We ran HSE on orthorhombic La-Ag-Au-Ga compound La2AgAuGa4 (space group Amm2, #38) and found that its N(E) within ~0.2 eV of EF is 0.313 states/eV per atom.

We ran r²SCAN on beta′-TaRu (remark: doubtful: two programs disagree under PBEsol) and found that its extinction coefficient κ (λ = 193 nm) is 3.329.

We ran HISS on tetragonal Mg-Ag-Al-Sn compound Mg8Ag6AlSn (space group I4/mmm, #139) and found that its cell volume per atom is 19 Å³ per atom.

We ran B1WC on BaTi2O5 (space group Pnma) (+0.8% uniaxial strain along [010]) and found that its calculated direct band gap is 4.467 eV.

We ran r²SCAN on trigonal barium magnesium copper phosphide BaMgCu2P2 (space group P-3m1, #164) (-1.5% biaxial strain in the (10-10) plane) and found that its c-axis length is 7.709 Å, its ρ_calc is 5.296 g/cm^3, its average nearest-neighbor distance is 2.556 Å, its minimum distance from Cu to its nearest neighbors is 2.355 Å, its longest Cu bond length in the first coordination shell is 2.378 Å and its perpendicular strain ε⊥ along the (10-10) normal is 1.107 %.

When orthorhombic N2O (space group Pnma, #62) (at 4 GPa) is calculated with HSE06+D3, the cell volume per atom is 12 Å³ per atom.

We ran BEEF-vdW on monoclinic Ni-Cu-Sn compound NiCu2Sn4 (space group C2/m, #12) and found that its N(E) within ~0.2 eV of EF is 0.353 states/eV per atom.

We ran r²SCAN on trigonal barium calcium tin oxide Ba3CaSn2O9 (space group P-3m1, #164) (-2% biaxial strain in the (10-10) plane) and found that its N(E) within ~0.4 eV of EF is 0.819 states/eV per atom, its strain-induced change in total energy is 7.790 meV/atom and its average in-plane stress (tensile positive) is -3.903 GPa.

We ran GGA-PBEsol on triclinic NaSbV4O12 (space group P-1, #2) and found that its cell volume per atom is 14 Å³ per atom.

We ran HSE06+D3(BJ) on triclinic C12H10Cl2HgN2O4 (space group P-1, #2) (at 1 GPa) and found that its calculated direct band gap is 3.234 eV.

When tetragonal Hf-Ta-Fe compound HfTa2Fe3 (space group P4/mmm, #123) is calculated with OFR2, the N(E) within ~0.2 eV of EF is 0.674 states/eV per atom, the spin polarization near EF is 68.06 % and the highest spin magnetic moment among all atomic sites is 1.141 μB.

When orthorhombic La-Bi compound LaBi2 (space group Pnma, #62) is calculated with GGA-PBEsol, the cell volume per atom is 31 Å³ per atom.

When CsCl-type IrAl (+0.75% biaxial strain in the (111) plane) is calculated with optB88-vdW (remark: doubtful), the N(E) within ~0.2 eV of EF is 0.402 states/eV per atom and the Fermi-surface average of vF is 3.653 10⁵ m/s.

We ran HISS on tetragonal lithium silver gallium selenide LiAgGa2Se4 (space group I-4, #82) and found that its effective mass of electrons is 0.19 m₀.

We ran LDA on rhombohedral tin antimonide SnSb3 (space group R-3m, #166) and found that its calculated energy gap is 0.0 eV.

When monoclinic InAl5As5Sb (space group Cm, #8) (+1.6% uniaxial strain along [010]) is calculated with PET-OMat-S (machine-learned potential), the cell volume per atom is 26 Å³ per atom.

We ran LDA (VWN) on trigonal NbSeS (space group P-3m1, #164) (P-3m1 order with 12% unlike pairs) and found that its N(E) within ~0.4 eV of EF is 0.535 states/eV per atom.

We ran HSE on rhombohedral lanthanum yttrium oxide LaYO3 (space group R-3, #148) (at 3 GPa) and found that its ΔV/V is -2.372 %.

We ran HISS+SOC on cubic Cs-Hg compound CsHg (space group Pm-3m, #221) (remark: doubtful) and found that its structural energy difference relative to the P-1 form is 79.61 meV/atom.

We ran r2SCAN+rVV10 on triclinic C14H16Cu2N8S4 (space group P-1, #2) (at 1 GPa) and found that its highest spin magnetic moment among all atomic sites is 0.510 μB.

We ran r²SCAN on cubic cesium strontium hydride CsSrH3 (space group Pm-3m, #221) and found that its ρ_calc is 3.222 g/cm^3, its average nearest-neighbor distance is 2.635 Å, its a-axis lattice constant is 4.866 Å and its average distance from the Sr site to its 6 nearest neighbors is 2.433 Å.

When Ba3Mg6Pt3Ag2Au (space group Fmm2) (-1.5% biaxial strain in the (010) plane) is calculated with GGA-PBEsol, the cell volume per atom is 23 Å³ per atom.

When triclinic Te2O3F2 (space group P-1, #2) is calculated with r2SCAN+D3(BJ), the longest Te bond length in the first coordination shell is 2.438 Å.

When orthorhombic LaCoIrAsP (space group C222, #21) is calculated with PBEsol+DMFT, the calculated energy gap is 0.0 eV.

When orthorhombic chromium aluminum carbide Cr3Al2C2 (space group Cmmm, #65) is calculated with r²SCAN (remark: not the ground state), the calculated energy gap is 0.0 eV.

We ran rVV10 on monoclinic C8H8N4O2 (space group P2_1/c, #14) (at 1.5 GPa) and found that its cell volume per atom is 8 Å³ per atom. In experiments on C8H8N4O2 (P21/c) at ambient pressure, the volume is 8.95 Å³/atom (100 K, diffraction).

We ran GGA-PBEsol on Sr4Mg4SnGe3 (space group Pm) and found that its cell volume per atom is 26 Å³ per atom.

We ran HSE06+D3(BJ) on NpO2F2 (space group R-3m) and found that its total magnetic moment per atom is 0.2 Bohr magnetons per atom.

When monoclinic Ba4SiBr4 (space group C2/m, #12) (on the lattice of Ba4SiCl4) is calculated with r²SCAN, the calculated energy gap is 0.2 eV.

When triclinic C4H12I4N2 (space group P-1, #2) is calculated with rVV10, the cell volume per atom is 14 Å³ per atom. When C4H12I4N2 (P-1) is measured, the volume is 14.31 Å³/atom (85 K, diffraction).

When rhombohedral magnesium chromium tantalum oxide MgCr2TaO6 (space group R3, #146) (on the lattice of MgV2TaO6) is calculated with r²SCAN, the average nearest-neighbor distance is 1.993 Å and the average distance from the Cr site to its 6 nearest neighbors is 2.066 Å.

We ran r²SCAN on monoclinic Sr2ZnN2O8 (space group C2/m, #12) and found that its effective mass of electrons is 0.59 m₀.